Computed values

When BaSi6N8 [Imm2] (+1.8% shear deformation between [001] and [010]) is calculated with r2SCAN, the average nearest-neighbor distance is 1.783 Å, the d_min(Si–first shell) is 1.667 Å and the maximum first-shell bond length around silicon is 1.766 Å. When the lithium vanadium niobium oxide Li2VNbO6 [R-3] (in the Li2TaNbO6 lattice) is calculated with PBE, the calculated energy gap is 1.1 eV. When the tin lead sulfide SnPb3S4 [Cmmm] is calculated with PBEsol, the ρ is 7.153 g/cm^3, the average nearest-neighbor distance is 2.915 Å, the lattice constant a is 8.293 Å, the lattice parameter b is 11.73 Å, the length of lattice vector c is 4.146 Å and the mean distance d_avg of the 6 nearest atoms from the Pb site is 2.944 Å. We ran PBE on the barium ruthenium tantalum oxide Ba2RuTaO6 [P4/mmm] (+3% biaxial strain parallel to (001)) and found that its volume is 14 Å3/atom. When the lanthanum scandium oxide La5ScO9 [R3] is calculated with MACE-MPA-0 (machine-learned potential), the modulus of rigidity (Hill average) is 29.45 GPa, the aggregate Young's modulus Y (VRH) is 79.06 GPa, the stiffness matrix element C11 is 155.9 GPa, the stiffness matrix element C12 is 88.30 GPa, the stiffness matrix element C13 is 49.58 GPa and the stiffness matrix element C33 is 100.5 GPa. We ran PBE on the hafnium mercury nitride Hf2HgN2 [P4mm] and found that its electronic DOS in a window of about ±0.2 eV centered on the Fermi energy is 0.419 states/eV per atom. When the scandium indium nitride Sc6InN7 [R-3m] is calculated with PET-OMat-S (machine-learned potential), the volume is 12 Å3/atom. Experiment gives TaSi2 (P6422) a volume of 14.47 Å³/atom (diffraction). We ran PBEsol on the tantalum silicide TaSi2 [Fm-3m] and found that its volume is 18 Å3/atom.